DFT results

La2MnI (Fd-3m, #227) by DFT-PBE => D_calc 5.85 g/cc, energy relative to competing phases 348 meV per atom, cohesion energy 3.61 eV atom⁻¹, total density of states (TDOS) at EF 1.21 per eV per atom
NaGa2H7 (P21, #4) by DFT (r2SCAN) => volume 14.4 Å³/atom
NbBS (R3m, #160) by r²SCAN+rVV10 => IP of the freestanding monolayer 5.38 eV, vacuum level offset ΔE_vac between the two sides of an isolated layer 0.00 eV, calculated band gap increase from bulk to freestanding monolayer 0.00 eV, isolated-layer net areal moment density m/A 0 μB per nm², area-normalized exfoliation energy 25.4 meV/Å²
Li5BiI2 (P3m1, #156) by r²SCAN+rVV10 => volume 25.9 Å³/atom
lithium chromium titanium oxide (Imma, #74), element: Li by r²SCAN+U => max. Li insertion strain (fully filled) 1.3 %, mean potential for lithium intercalation 1.33 V, Li insertion capacity 151 mAh/g
CaCdSb2 (Pnma, #62) by r²SCAN+rVV10 => volume 27.2 Å³/atom
ErRh2Si2 (I4/mmm, #139) by DFT-PBE => D_calc 8.76 g/cc, energy relative to competing phases -90 meV per atom, total density of states (TDOS) at EF 0.47 per eV per atom
Cr3AlB2 (Pmm2) by DFT (r2SCAN) => formation enthalpy -0.33 eV atom⁻¹
Cs2Co2O5 (R-3m, #166) by r²SCAN+rVV10 => calculated direct band gap 1.30 eV
Si3O5(OH)2 (C2) by DD-r²SCANH => calculated bandgap 10.55 eV
shandite-type Rh3Sn2S2 by DFT (r2SCAN) => formation enthalpy -0.55 eV atom⁻¹
ThFe8Be4 (I4/mmm, #139) by DFT (r2SCAN) => magnetic moment 1.40 μB per atom
Li3Ni2SbO6 (C2/m, #12) by DFT-PBE => D_calc 5.11 g/cc, energy relative to competing phases 49 meV per atom, cohesion energy 4.43 eV atom⁻¹
HfNi2Si2 (I4/mmm, #139) by DFT (r2SCAN) => elastic shear modulus 86 GPa, modulus of elasticity in tension 224 GPa
TlLuSe2 (P63/mmc, #194) by hybrid DFT (HSE06) => calculated direct band gap 2.72 eV
Gd3Sc2S7 (C2/m, #12) by DFT (r2SCAN) => largest atom-resolved magnetic moment 6.98 Bohr magnetons, μ0M 0.31 T, Fermi-level spin polarization magnitude 8 %, energetic preference for ferromagnetism over the lowest-lying alternative ordering -4 meV per magnetic atom
Rb5Lu(O2)4 (I222, #23) by DFT (r2SCAN) => clamped-ion permittivity ε∞ computed with the r2SCAN functional 2.43
gadolinium orthoborate (P-1, #2) by DFT (r2SCAN) => volume 11.6 Å³/atom [lab value: GdBO3 (P63/mmc): volume 12.60 Å³/atom (diffraction)]
ZrReSi (I4/mmm) by DFT-PBE => magnetic moment 0.00 μB per atom
BaIr4B4 (P42/n) by DFT-PBEsol => magnetic moment 0.00 μB per atom
CoOsAs4 (C2/m, #12) by DFT (r2SCAN) => formation enthalpy -0.26 eV atom⁻¹
Mn2FeO6 (P2, #3) by r²SCAN+U => formation enthalpy -1.61 eV atom⁻¹
TaPdGa (F-43m, #216) by DFT (r2SCAN) => magnetic moment 0.00 μB per atom
EuB2O3F2 (Pmn21, #31) by DFT (r2SCAN) (remark: the magnetic order is undecided) => largest atom-resolved magnetic moment 6.77 Bohr magnetons, μ0M 0.93 T, energetic preference for ferromagnetism over the lowest-lying alternative ordering 0.0 meV per magnetic atom
Be3H4ClF (P1) by DFT (r2SCAN) => magnetic moment 0.00 μB per atom
ZrSnTe (P4/nmm, #129) by r²SCAN+rVV10 => D_calc 7.68 g/cc, energy relative to competing phases -51 meV per atom, cohesion energy 4.77 eV atom⁻¹, total density of states (TDOS) at EF 0.20 per eV per atom [lab value: density 7.826 g/cm³ (tetragonal, calculated from X-ray cell)]
K2CuP2O7 (P-421m, #113) by r²SCAN+rVV10 => calculated direct band gap 1.66 eV
Ni3Zn (Pm-3m, #221) by DFT-PBE => magnetic moment 0.32 μB per atom
Na2AuAs (Cmcm) by hybrid DFT (HSE06) => calculated direct band gap 0.81 eV
Li4Ba3As4 (Immm, #71) by HSEsol => calculated bandgap 0.44 eV
delafossite AgCrO2 (R-3m) by G0W0@HSE06 => minimum direct quasiparticle gap within a single spin channel (G_0W_0, HSE06 starting point) 3.80 eV, spin splitting of the conduction band edge (HSE06+G0W0) 0.00 eV, Eg (G0W0/HSE06) 3.44 eV, splitting between majority- and minority-spin valence band edges in HSE06-based G0W0 0.00 eV [lab value: band gap 1.68 eV]
YBeScO4 (Pnma, #62) by DFT (r2SCAN) => volume 11.8 Å³/atom